Calculated properties

## NbWO4 [Pmn21], +3.6% biaxial strain parallel to (001)
PBE results
calculated band gap: 0.00 eV

## GeZrO4 [P-4m2], at the lattice parameters of HfZrO4
GW (G0W0 from PBE) results
calculated band gap: 0.69 eV

## NaLaSn2O6 [P4/mmm], under 9 GPa pressure
PBE0 results
calculated band gap: 4.47 eV

## GeSi2O6 [C222], -1.5% biaxial strain parallel to (001)
mBJ results
calculated band gap: 7.27 eV

## Ge5Si6C5 [Cm], at 4 GPa
r2SCAN results
calculated band gap: 0.00 eV

## SrTiO2Se [Pmm2], under 7.5 GPa pressure
HSE06 results
calculated band gap: 2.23 eV

## GaSe, sheet
HSE06@PBE results
calculated band gap: 2.59 eV

## ZnIn2S4, two-dimensional crystal, +1.5% uniaxial strain along the shortest lattice vector
LDA results
calculated band gap: 0.00 eV

## delafossite CuTaN2 [R-3m], uniaxial strain ε = -1% along [1-100]
r2SCAN results
calculated band gap: 0.70 eV
experiment: unstrained CuTaN2 (R-3m): optical gap = 1.5 eV (powder, diffuse reflectance)

## Ta2NbSi6 [C222], +1.5% biaxial strain parallel to (001)
LDA results
calculated band gap: 0.00 eV

## rutile-type ZrO2 [P42/mnm], +3.6% biaxial strain parallel to (001)
HSE06 results
calculated band gap: 5.06 eV
experiment: unstrained ZrO2 (phase not stated): band gap = 5.8 eV

## Zn2STe [Cm]
HSE06@PBE results
calculated band gap: 1.36 eV
experiment: ZnS0.5Te0.5 (alloy): band gap = 2.36 eV

## SrLuCuS3 [Cmcm]
HSEsol results
calculated band gap: 2.25 eV

## Ba2LaTaO6 [R-3], +3% biaxial strain parallel to (0001)
HSE06@PBE results
calculated band gap: 4.98 eV

## Al2AsSb [P-4m2]
RPBE+D3 results
calculated band gap: 0.79 eV

## Li2VNbO6 [R-3]
PBE0 results
calculated band gap: 3.26 eV

## NaHTa2O6 [R3]
PBE results
calculated band gap: 3.69 eV

## Hf2S3Se, two-dimensional crystal, in-plane uniaxial ε = +3%, ⊥ shortest lattice translation
HSE06@PBE results
calculated band gap: 1.86 eV

## brookite (TiO2)
HSEsol results
calculated band gap: 3.75 eV
experiment: band gap = 3.2 eV (brookite, approximate)

## TaNb2AsO10 [Pm]
LDA results
remark: doubtful: the gap is so narrow that the bands may be crossed or inverted
calculated band gap: 0.09 eV

## LiTl2InF6 [Fm-3m], uniaxial strain ε = +1% along [001]
PBE0@PBE results
calculated band gap: 6.00 eV

## Ta3NbO10 [Amm2], -2.4% biaxial strain parallel to (001)
HSE06@PBE results
calculated band gap: 4.86 eV

## InGaAl2O6 [R3]
LDA results
calculated band gap: 2.88 eV

## rock-salt KCl [Fm-3m]
PBE+D3(BJ) results
calculated band gap: 5.38 eV
experiment: band gap = 8.4 eV (direct)